Calculated properties

Compound; Space group; System; Method; Remark; Result; experiment
Zr₂CN; No. 166; uniaxially strained by -0.75% along [112̄0]; DFT (LDA); -; "density of states within about 0.2 eV of the Fermi level 0.250 states/eV per atom; mean Fermi velocity 8.268 10⁵ m/s"; -
HgMnS₂; No. 8; -; AM05; doubtful; hole mass (harmonic mean over directions) 1.212 m_e; -
Ga₅P₂As₂Sb; No. 160; -; GFN1-xTB (tight binding); without LO-TO splitting; highest zone-center phonon frequency 321 cm-1; -
yttrium oxide iodide (YOI); No. 129; in the BiOI lattice; GW (G₀W₀@PBE); -; calculated band gap 5.02 eV; -
ordered In₀.₈Ga₀.₂As; No. 44; -; hybrid DFT (HSE06); -; calculated band gap 0.49 eV; In0.8Ga0.2As (alloy, zinc blende, F-43m): band gap 0.51 eV (film, 300 K, photoluminescence)
CoPt3Ni2; C2/m; -0.75% biaxial strain in the (001) plane; EAM (force field); -; volume 12.7 Å³/atom; -
rutile HfO2; P42/mnm; +3% biaxial strain in the (001) plane, other dimensions held; PET-OMat-S (machine-learned potential); without LO-TO splitting; highest zone-center phonon frequency 704 cm-1; unstrained HfO2 (P21/c): highest zone-centre phonon 773 cm⁻¹ (Raman scattering)
AlV3O6; R3; +1.2% uniaxial strain along [0001]; DFT-PBE; -; mean transverse strain -0.380 %; -
Cs5AgSe3; P-62m; -; PET-OMat-S (machine-learned potential); without LO-TO splitting; highest zone-center phonon frequency 140 cm-1; -
Ba₂La₂MnO₆; No. 139; -1.5% strain along [110], no Poisson relaxation; PW91; -; net magnetic moment 0.37 μB/atom; -
ordered Cd₀.₅Zn₀.₅Se; No. 156; (0001) plane strained biaxially by +1%, remaining dimensions unchanged; DFT-PBE; -; "energy relative to the unstrained cell 1.604 meV/atom; mean in-plane stress, positive in tension 1.072 GPa"; -
thallium pyrovanadate (Tl₄V₂O₇); No. 164; -; PET-MAD-S 1.6 (machine-learned potential); -; volume 18.4 Å³/atom; volume 18.17 Å³/atom (293 K, diffraction)
Ta₄WMoC₆; No. 156; -; TPSS; doubtful: it includes the strain energy of another functional's geometry; formation energy -0.42 eV/atom; -
WMo3Te8; P-6m2; -; rVV10; -; mean electron effective mass 0.54 m_e; -
NbMoAl10; P312; -; DFT (r2SCAN); -; calculated band gap 0.00 eV; -
CoNiPAs; No. 25; -; TPSS; doubtful: it includes the strain energy of another functional's geometry; formation energy -0.31 eV/atom; -
SnSiS₂Se₂; -; isolated sheet, under an in-plane biaxial strain of +1.5%; DFT (LDA); doubtful; ionization energy 6.16 eV; -
SnSi₃C₂Ge₂; No. 8; -; GFN1-xTB (tight binding); -; "transverse speed of sound in a polycrystal 3.500 km/s; elastic Debye temperature 452.4 K"; -
Lu4GdNi19B6; P6/mmm; -; PBE+U; -; net magnetic moment 0.23 μB/atom; -
WReS4; P-6m2; -; rVV10; -; formation energy -0.62 eV/atom; -
A15 Cr₃Ir; -; -; DFT (LDA); -; density of states within about 0.2 eV of the Fermi level 1.486 states/eV per atom; -
YLaSi₂O₇; No. 5; -; SevenNet-0 (machine-learned potential); -; lowest optical phonon at the zone centre (negative if imaginary) 66.16 cm⁻¹; -
ordered W₀.₁₂₅Mo₀.₈₇₅N; No. 156; (0001)-plane biaxial strain: -3%; AM05; -; calculated band gap 0.00 eV; -
TaNbC2; R-3m; -; DFT-PBEsol; -; volume 11.0 Å³/atom; -